Computed values

compound, space group, observed, method, theoretical energy band gap [eV]
Sr5Nb4O15, "P-3c1, #165", "band gap = 4.04 eV (powder, diffuse reflectance onset)", HSEsol, 4.47